Computed values

compound  space group  system  theory  remark  result  experiment
La4Pt3Au  Pmm2  neutral La vacancy (next to 4 Au and 3 Pt), 32-atom cell  DFT-r2SCAN  -  average displacement of first-nearest-neighbor atoms away from the defect site 0.085 Å; largest atomic shift in the host crystal 0.373 Å  -
tetragonal Ir3Ga2Al  P4/mmm, no. 123  Si substitutional on Ga (Si_Ga), 1/8 substitution  DFT-HSE06  doubtful: the average over energy may be far from the value at the Fermi level itself, and can even change the other way  density of states within about 0.4 eV of the Fermi energy 0.213 states/eV per atom  -
(111) vacancy-ordered double perovskite Rb2HfCl6 surface  -  5.8 Å thin film  TM  -  VBM depth below vacuum 7.02 eV  -
(010) triclinic InGaB2As4 surface  P1, no. 1  3.7 Å thin film  DFT-HSE06  -  VBM depth below vacuum 5.63 eV  -
YbGa  Pm-3m  -  MS-PBEl  doubtful: it includes the strain energy of another functional's geometry  E_f -0.55 eV/atom  -
tetragonal Ir3ZnGa2  P4/mmm, no. 123  -  DFT-r2SCAN  -  unit-cell parameter a 3.016 Å; c-axis length 9.026 Å  -
CdZnO2  Cmmm  In substituting for Cd, 1 in 8  vdW-DF-C09  doubtful: it includes the strain energy of another functional's geometry  substitution energy -0.76 eV  -
monoclinic Cd2ZnTe3  C2, no. 5  -  bond-order (force field)  -  volume per atom 31.7 Å³/atom  -
MgCu2Se2  R-3m  (10-11) surface, 10.0 Å film  rev-vdW-DF2  doubtful: it includes the strain energy of another functional's geometry  specific surface energy 0.59 J m⁻²  -
Si  P21/m  -  DFT-HSE06  -  unit-cell parameter a 6.618 Å; cell parameter along the b axis 3.851 Å; c-axis length 14.74 Å  -
(010) monoclinic Ga3Al2As4Sb surface  Cm, no. 8  4.1 Å thin film  DFT-HSE06  -  computed E_g 2.27 eV  -
rhombohedral Cd7S6Se  R3m, no. 160  Te substitutional on S (Te_S) (site 2 of 6), 1/18 substitution  AM05  doubtful: it includes the strain energy of another functional's geometry  substitution energy 0.77 eV  -
Pt2Ag3  I4/mmm  -  EAM (force field)  without LO-TO splitting  ω_max(Γ) 183 1/cm  -
(100) tetragonal ScNbSi surface  I4/mmm, no. 139  3.8 Å thin film  DFT-HSE06  doubtful  density of states within about 0.2 eV of the Fermi energy 1.044 states/eV per atom  -
rhombohedral CaTlSCl  R3m, no. 160  nanosheet, number of layers: 2  r2SCAN+rVV10  -  computed E_g 1.25 eV  -
ScHfCuGa  F-43m  (110) surface, 6.9 Å film  DFT-HSE06  -  E_vac − E_F 3.99 eV  -
orthorhombic SrCu2GeSe4  Ama2, no. 40  Bi substitutional on Ge (Bi_Ge), 1/4 substitution  PET-OMat-S (machine-learned potential)  -  substitution energy 0.89 eV  -
(10-10) hexagonal Y3CuGa2Al3 surface  P-62m, no. 189  17.9 Å thin film  HSEsol  -  computed E_g 0.00 eV  -
monoclinic Ti3VGeSi7  P2, no. 3  neutral Si vacancy (Vac_Si) (site 6 of 7), 36-atom supercell  DFT-r2SCAN  -  density of states within about 0.4 eV of the Fermi energy 0.401 states/eV per atom  -
Fe2PtCo5Ni  Cm  -  MACE-MPA-0 (machine-learned potential)  -  polycrystalline transverse sound velocity 2.893 km/s; elastic-constant Debye temperature T_D 422.5 K  -
trigonal BaZnOS  P3m1, no. 156  Cl substitutional on O (Cl_O), 1/9 substitution  DFT-r2SCAN  -  computed max. energy gap near E_F 2.412 eV; computed occupied-unoccupied gap 0.000 eV  undoped BaZnOS (orthorhombic): band gap = 3.9 eV
Cu2Al  -  slab model of the (001) surface, ~8 Å thick ({0001} of the parent hexagonal lattice)  DFT-PBEsol  -  density of states within about 0.2 eV of the Fermi energy 0.376 states/eV per atom  -
NbMoCo4  P-3m1  -  SevenNet-0 (machine-learned potential)  -  elastic stiffness coefficient c44 26.84 GPa; Poisson's ratio (Hill) 0.412; polycrystalline P-wave velocity 5.357 km/s; polycrystalline transverse sound velocity 2.072 km/s; elastic-constant Debye temperature T_D 301.5 K  -
monoclinic Co5Al6  C2/m, no. 12  Ni substitutional on Co (Ni_Co) (14-fold site), 1/15 substitution  SOGGA  -  density of states within about 0.4 eV of the Fermi energy 0.467 states/eV per atom  -
cubic MnGa4  Im-3m, no. 229  Pt substitutional on Mn (Pt_Mn), 1/8 substitution  r2SCAN+rVV10  -  density of states within about 0.4 eV of the Fermi energy 0.340 states/eV per atom; DOS spin polarization near E_F 20.00 %; largest local magnetic moment (spin contribution) 2.146 μ_B  -
Ge4Si3C3  Cm  neutral Ge vacancy (next to 1 C), 30-atom cell, from the pure elements  MS2  doubtful: it includes the strain energy of another functional's geometry  defect formation enthalpy ΔH_f 0.52 eV  -
LaYSc2O6  Pmn21  neutral La vacancy, 40-atom cell  DFT-HSE06  -  average displacement of first-nearest-neighbor atoms away from the defect site 0.175 Å; largest atomic shift in the host crystal 0.240 Å  -
h-W2N3  -  nanosheet, number of layers: 2  r2SCAN+D3(BJ)  -  cleaving energy 0.63 J m⁻²  -
monoclinic SrAu8Ag3  Cm, no. 8  -  r2SCAN+rVV10  -  density of states within about 0.4 eV of the Fermi energy 0.264 states/eV per atom  -
(100) orthorhombic CsPbBr3 surface  Cmcm, no. 63  8.9 Å thin film  DFT-r2SCAN  -  VBM depth below vacuum 5.81 eV  CsPbBr3 (Pnma): ionisation energy = 5.8 eV (film)
B2 MnPd  -  vanadium substitutional on Mn, 1/16 substitution  DFT-PBEsol  not the ground state; doubtful: the run may have ended in a false, metastable or unconverged electronic or spin state  density of states within about 0.4 eV of the Fermi energy 0.702 states/eV per atom; DOS spin polarization near E_F -22.93 %; total magnetic moment per cell 68.04 μ_B  -
Rb2Sb2Al2O7  P-3m1  -  PBEsol+D3(BJ)  doubtful: it includes the strain energy of another functional's geometry  E_f -2.13 eV/atom  -